Within DFT (LDA), a Sb atom occupying a Ge lattice site (4-fold site) in GeN4Si2 (R3m) (1 in 4) is found to have a lattice parameter a of 5.597 Å, a c-axis length of 13.97 Å, a mean dopant–neighbour distance over the 4 closest atoms of 2.006 Å and a relative change in mean atomic volume of 3.891 %.
A La atom occupying a Zr lattice site in tetragonal zirconium oxide (1 in 8) was studied in DFT (PBE), where its lattice parameter a equals 3.686 Å, its c-axis length equals 5.344 Å, its mean dopant–neighbour distance over the 4 closest atoms equals 2.403 Å and its relative change in mean atomic volume equals 4.783 %.
In the lab, unstrained GaSe (γ, R3m) shows a = 3.755, c = 23.92 Å. 3R-gallium(II) selenide (under -1.5% of biaxial strain in the (0001) plane) was studied in PBE+D3(BJ), where its lattice parameter a equals 3.717 Å and its c-axis length equals 24.05 Å.
Within DFT (PBE), an Al atom occupying a Si lattice site (next to 3 Hf, 4 Si and 1 Ti) in HfSi4Ti (C2/m) (12.5% Al) is found to have a lattice parameter a of 14.05 Å, a length of lattice vector b of 3.649 Å, a c-axis length of 7.288 Å, a mean dopant–neighbour distance over the 8 closest atoms of 2.707 Å and a relative change in mean atomic volume of 1.046 %.
Within DFT (PBE), a N atom occupying an O lattice site (site 1 of 3) in thortveitite-type cadmium pyrovanadate (1 in 21) is found to have a lattice parameter a of 7.089 Å, a length of lattice vector b of 9.232 Å, a c-axis length of 5.083 Å, a mean dopant–neighbour distance over the 2 closest atoms of 1.804 Å and a relative change in mean atomic volume of 0.323 %.
Within DFT (PBE), C3GeSi4 (P-43m) is found to have a lattice parameter a of 4.685 Å.
Within DFT (PBEsol), a Ni atom occupying a Si lattice site in CeRu2Si2 (I4/mmm) (25% Ni) is found to have a lattice parameter a of 4.143 Å, a c-axis length of 9.442 Å, a mean dopant–neighbour distance over the 5 closest atoms of 2.410 Å and a relative change in mean atomic volume of -2.184 %.
Experiment gives CsH2PO4 (P21/m) a = 7.912, b = 6.383, c = 4.882 Å (295 K, on the paper's own axes) and a density of 3.2 g/cm³ (monoclinic). CsH2PO4 (P21/m) was studied in DFT (PBE), where its lattice parameter a equals 4.975 Å, its length of lattice vector b equals 6.464 Å, its c-axis length equals 8.014 Å, its volumetric mass density equals 3.084 g/cm³, its mean nearest-neighbour distance equals 1.486 Å and its conventional unit-cell parameter β equals 106.1 deg.
Measurements on ZnS (P63mc) find a = 3.82, c = 12.48 Å (4H). Measurements on ZnS (wurtzite, P63mc) find a density of 4.088 g/cm³. Within DFT (PBE), 4H-zinc(II) sulfide is found to have a lattice parameter a of 3.847 Å, a c-axis length of 12.59 Å, a volumetric mass density of 4.011 g/cm³, a mean nearest-neighbour distance of 2.357 Å and a shortest interatomic distance d_min of 2.356 Å.
Within DFT (PBEsol), LiPt3CdZn3 (P-4m2) is found to have a lattice parameter a of 3.774 Å and a c-axis length of 8.161 Å.
Sb substituting for Se (next to 3 Cd and 1 Hg) in Cd2Hg3Se2Te3 (Cm) (1 in 6) was studied in DFT (r2SCAN), where its lattice parameter a equals 15.10 Å, its length of lattice vector b equals 4.549 Å, its c-axis length equals 11.09 Å, its mean dopant–neighbour distance over the 4 closest atoms equals 2.744 Å and its relative change in mean atomic volume equals 0.860 %.
Ge2NiZr (Pmn21) was studied in DFT (PBEsol), where its lattice parameter a equals 3.902 Å, its length of lattice vector b equals 5.959 Å, its c-axis length equals 5.429 Å, its volumetric mass density equals 7.764 g/cm³, its mean nearest-neighbour distance equals 2.476 Å and its shortest interatomic distance d_min equals 2.401 Å.
Within PBE+D3(BJ), NbS2Se2W (P3m1) is found to have a lattice parameter a of 3.288 Å and a c-axis length of 12.35 Å.
In experiments on GaSb (F-43m), a = 6.096 Å (zincblende, 298 K) and the density is 5.61 g/cm³ (300 K). Within DFT (PBE), zinc-blende GaSb (F-43m) is found to have a lattice parameter a of 6.211 Å, a volumetric mass density of 5.309 g/cm³, a mean nearest-neighbour distance of 2.689 Å and a shortest interatomic distance d_min of 2.689 Å.
Within DFT (PBEsol), P substituting for C (site 4 of 7) in SnSi6C7 (R3m) (4.76% P) is found to have a lattice parameter a of 3.176 Å, a c-axis length of 54.80 Å, a mean dopant–neighbour distance over the 4 closest atoms of 2.194 Å and a relative change in mean atomic volume of 2.689 %.
Within DFT (r2SCAN), a Mg atom occupying a Sc lattice site (site 2 of 2) in N5Sc4Y (C2/m) (1 in 12) is found to have a lattice parameter a of 10.76 Å, a length of lattice vector b of 3.241 Å, a c-axis length of 7.963 Å, a mean dopant–neighbour distance over the 6 closest atoms of 2.324 Å and a relative change in mean atomic volume of -0.270 %.